Relaxed structures from a DFT study of Cd on La's site in La2O3 (P-3m1)

They can include metastable forms and reference structures, such as a clean host or a free molecule. Learned potentials proposed many of the starting structures, and made any amorphous part.

A periodic cell (CdLa23O36, charge -1), relaxed in r2SCAN with forces of up to 0.21 eV/Å left:
60
Lattice="7.8705 0 -6.1266 -3.9353 6.8161 -6.1266 3.9353 6.8161 6.1266" pbc="T T T"
O 1.945 5.689 -8.319
O 5.946 5.725 -8.315
La 3.964 4.524 -7.624
La 1.931 7.92 -7.615
La 5.954 7.937 -7.615
O 3.938 9.088 -7.624
O 5.778 3.469 -6.267
O 3.938 6.57 -6.059
O -0.045 6.836 -6.106
O 7.876 6.764 -6.109
O 6.116 10.347 -6.057
La 3.934 9.087 -4.739
La 3.98 2.228 -4.611
La 5.882 5.619 -4.627
La -1.954 5.74 -4.607
La 1.986 5.662 -4.632
La -0.04 9.136 -4.625
La 7.879 9.111 -4.633
La 5.968 12.51 -4.624
Cd 7.875 2.27 -4.474
O 5.876 7.946 -4.054
O 1.977 7.978 -4.052
O 3.957 11.338 -4.056
O -0.013 4.538 -3.957
O 6.036 1.2 -3.93
O 7.86 4.398 -3.931
O 3.926 4.479 -3.931
O -2.082 8.034 -3.93
O 7.931 11.381 -3.929
O 3.937 9.086 -2.252
O 3.953 2.213 -2.192
O 0 2.273 -2.173
O 1.948 5.714 -2.215
O 5.92 5.699 -2.194
O 9.779 5.693 -2.189
O 0.01 9.065 -2.192
O 7.851 9.052 -2.217
O 2.012 12.497 -2.216
La 1.99 7.955 -1.554
La 5.89 7.965 -1.554
La 3.934 11.34 -1.56
La 1.943 1.136 -1.477
La 0.012 4.524 -1.474
La 3.909 4.529 -1.498
La 7.858 4.593 -1.489
La 9.85 7.973 -1.477
La 0.004 11.394 -1.495
O 2.085 3.481 -0.143
O 0.01 13.495 -0.14
O 7.912 6.847 0.016
O 3.94 6.856 -0.04
O 2.006 10.204 -0.042
O 5.866 10.205 -0.044
O 5.691 3.531 0.068
La 1.907 5.661 1.518
La 5.884 5.673 1.496
La 3.937 9.087 1.502
O 3.886 4.585 2.198
O 1.98 7.94 2.169
O 5.907 7.966 2.168

A periodic cell (CdLa23O36, charge +2, atomic moments summing to 0.9 μB), relaxed in r2SCAN with forces of up to 0.16 eV/Å left:
60
Lattice="7.8705 0 -6.1266 -3.9353 6.8161 -6.1266 3.9353 6.8161 6.1266" pbc="T T T"
O 1.897 5.836 -8.45
O 5.872 5.659 -8.291
O 3.836 9.017 -8.347
La 3.855 4.583 -7.684
La 5.859 7.894 -7.623
La 1.972 7.931 -7.385
O 5.555 3.51 -6.199
O 0.081 6.815 -6.096
O 3.874 6.803 -6.126
O 7.771 6.826 -6.118
O 1.957 10.155 -6.107
O 5.767 10.264 -6.052
O 2.033 3.475 -6.03
O 7.088 0.825 -5.372
La 3.836 2.365 -4.703
La 5.806 12.378 -4.696
La -1.97 5.639 -4.567
La 5.859 5.662 -4.612
La 7.803 9.058 -4.617
Cd 8.326 2.483 -4.474
La 1.941 5.669 -4.506
La 0.02 9.09 -4.536
La 3.904 9.095 -4.534
O 7.86 4.537 -4.043
O 7.818 11.35 -4.007
O -0.023 4.54 -3.869
O 3.905 4.572 -3.854
O -1.899 7.897 -3.946
O 1.96 7.944 -3.86
O 5.839 7.921 -3.925
O 3.855 11.364 -3.911
O 4.074 2.192 -2.295
O 7.783 9.084 -2.198
O -0.035 2.274 -2.113
O 5.923 5.663 -2.118
O 9.788 5.682 -2.129
O -0.041 9.092 -2.092
O 3.928 9.126 -2.085
O 1.926 12.562 -2.11
O 1.934 5.66 -2.047
La 7.834 4.464 -1.555
La 2.007 1.216 -1.525
La 3.95 4.508 -1.47
La 5.848 7.934 -1.5
La 9.757 8.014 -1.479
La -0.015 11.336 -1.511
La 3.906 11.429 -1.492
La -0.043 4.534 -1.416
La 1.951 7.952 -1.435
O 0.037 13.543 -0.069
O 2.088 3.347 -0.023
O 1.979 10.281 0.01
O 3.937 6.795 0.05
O 7.923 6.929 0.172
La 1.979 5.718 1.54
La 5.87 5.747 1.537
La 3.878 9.113 1.544
O 3.929 4.556 2.221
O 1.919 7.966 2.153
O 5.859 8.017 2.188

A periodic cell (CdLa23O36, charge +3), relaxed in HSE06 with forces of up to 0.16 eV/Å left:
60
Lattice="7.8705 0 -6.1266 -3.9353 6.8161 -6.1266 3.9353 6.8161 6.1266" pbc="T T T"
O 5.837 5.743 -8.372
O 1.882 5.831 -8.437
O 3.766 9.074 -8.416
La 3.869 4.599 -7.693
La 5.891 7.926 -7.613
La 1.886 7.899 -7.357
O 5.603 3.619 -6.199
O 3.934 6.964 -6.2
O 7.826 13.529 -6.182
O 0.122 6.843 -6.109
O 7.685 6.796 -6.125
O 1.946 10.126 -6.098
O 5.763 10.238 -6.115
O 2.054 3.505 -6.004
O 7.025 0.809 -5.376
La 3.842 2.416 -4.727
La 5.805 12.373 -4.662
La -2.008 5.665 -4.612
La 5.896 5.664 -4.599
La 7.825 9.073 -4.581
Cd 8.188 2.456 -4.52
La 1.917 5.619 -4.457
La 0.105 9.065 -4.482
La 3.925 9.061 -4.515
O -1.941 8.025 -4.065
O 7.813 11.35 -4.006
O 7.891 4.459 -3.939
O -0.069 4.563 -3.893
O 3.925 4.604 -3.861
O 5.87 7.934 -3.898
O 3.856 11.332 -3.903
O 1.998 7.874 -3.809
O 4.053 2.208 -2.315
O 7.82 9.102 -2.168
O -0.011 2.282 -2.131
O 5.945 5.674 -2.112
O 9.815 5.698 -2.147
O 0.008 9.056 -2.088
O 1.923 12.559 -2.113
O 1.933 5.538 -1.951
O 3.931 9.099 -2.042
La 2.003 1.182 -1.613
La 4.04 4.523 -1.506
La -0.17 4.557 -1.474
La 7.883 4.571 -1.466
La 5.888 7.95 -1.5
La 9.793 8.007 -1.483
La -0.006 11.31 -1.511
La 3.89 11.395 -1.498
La 1.987 7.894 -1.407
O 1.964 10.297 0.021
O 2.011 3.298 0.067
O 3.929 6.752 0.066
O 7.916 6.851 0.112
La 5.879 5.727 1.544
La 3.883 9.121 1.542
La 2.021 5.718 1.586
O 1.932 7.957 2.136
O 5.879 8.01 2.144
O 3.934 4.526 2.223

A periodic cell (CdLa23O36, charge +3), relaxed in DD-RSH-CAM with forces of up to 0.12 eV/Å left:
60
Lattice="7.8705 0 -6.1266 -3.9353 6.8161 -6.1266 3.9353 6.8161 6.1266" pbc="T T T"
O 5.837 5.743 -8.364
O 1.873 5.815 -8.425
O 3.779 9.071 -8.345
La 3.874 4.604 -7.698
La 5.911 7.917 -7.598
La 1.84 7.883 -7.334
O 5.631 3.611 -6.197
O 3.904 7.014 -6.236
O 7.695 6.756 -6.128
O 0.071 6.851 -6.107
O 1.882 10.125 -6.09
O 5.781 10.255 -6.093
O 2.048 3.507 -5.994
O 7.038 0.776 -5.392
La 3.823 2.422 -4.742
La 5.944 5.633 -4.579
La -2 5.702 -4.598
La 7.823 9.081 -4.569
La 5.808 12.357 -4.646
Cd 8.166 2.438 -4.534
La 1.918 5.61 -4.455
La 3.923 9.046 -4.524
La 0.09 9.062 -4.452
O -1.95 8.044 -4
O 7.825 11.355 -4
O 7.92 4.425 -3.897
O -0.071 4.573 -3.894
O 3.937 4.61 -3.888
O 5.877 7.919 -3.909
O 3.844 11.324 -3.925
O 1.983 7.869 -3.821
O 4.038 2.206 -2.345
O 7.815 9.107 -2.162
O -0.009 2.288 -2.136
O 5.965 5.673 -2.116
O 9.824 5.721 -2.132
O 0.021 9.058 -2.064
O 3.936 9.086 -2.06
O 1.92 12.561 -2.135
O 1.936 5.537 -1.988
La 1.994 1.176 -1.638
La 4.048 4.523 -1.525
La -0.169 4.566 -1.49
La 7.908 4.6 -1.452
La 5.887 7.94 -1.515
La 9.796 8.023 -1.477
La 0.002 11.317 -1.501
La 3.87 11.382 -1.517
La 1.997 7.88 -1.415
O 0.004 13.535 -0.056
O 2.037 3.36 0.013
O 3.919 6.744 0.049
O 1.989 10.309 0.01
O 7.927 6.846 0.1
La 5.855 5.715 1.542
La 3.872 9.134 1.542
La 2.008 5.718 1.603
O 1.93 7.965 2.14
O 5.868 8.008 2.131
O 3.914 4.521 2.239
